According to HSE06, Sc2SnS4 [Fd-3m] has a mean atomic volume of 24.2 Å3/atom.
At the r2SCAN level, Pd$_{5}$Ag$_{3}$Au$_{4}$ [#115] shows a mean atomic volume of 16.3 Å3/atom.
At the r2SCAN level, SiC [#164] shows a mean atomic volume of 10.5 Å3/atom. Experimentally, SiC (R3m) has a volume of 10.33 Å³/atom (diffraction).
At the r2SCAN level, Co$_{3}$Al$_{3}$Si$_{4}$ [#229] shows a mean atomic volume of 13.0 Å3/atom.
At the r2SCAN+rVV10 level, Lu$_{3}$As$_{2}$Se [#139] shows a mean atomic volume of 22.3 Å3/atom.
At the r2SCAN+rVV10 level, gamma-NaAsSe$_{2}$ shows a mean atomic volume of 25.5 Å3/atom. When NaAsSe2 (Pc) is measured, the volume is 25.47 Å³/atom (100 K, diffraction).
At the HSEsol level, tetragonal Mn₂GaAlSi₂ [P4mm] shows a mean atomic volume of 11.6 Å3/atom.
According to r2SCAN, CrCl$_{2}$ [#58] has a mean atomic volume of 23.2 Å3/atom. In the lab, CrCl2 (Pnnm) shows a volume of 23.00 Å³/atom (diffraction).
At the r2SCAN level, CrB-type CaSi [#63] shows a mean atomic volume of 23.6 Å3/atom. Measurements on CaSi (Cmcm) find a volume of 24.22 Å³/atom (diffraction).
According to r2SCAN, KCo$_{2}$As$_{2}$ [#139] has a mean atomic volume of 19.1 Å3/atom.
At the r2SCAN level, Sc$_{3}$Se$_{4}$ [#221] shows a mean atomic volume of 22.5 Å3/atom.
According to r2SCAN, L21 Fe$_{2}$TiSb has a mean atomic volume of 13.9 Å3/atom.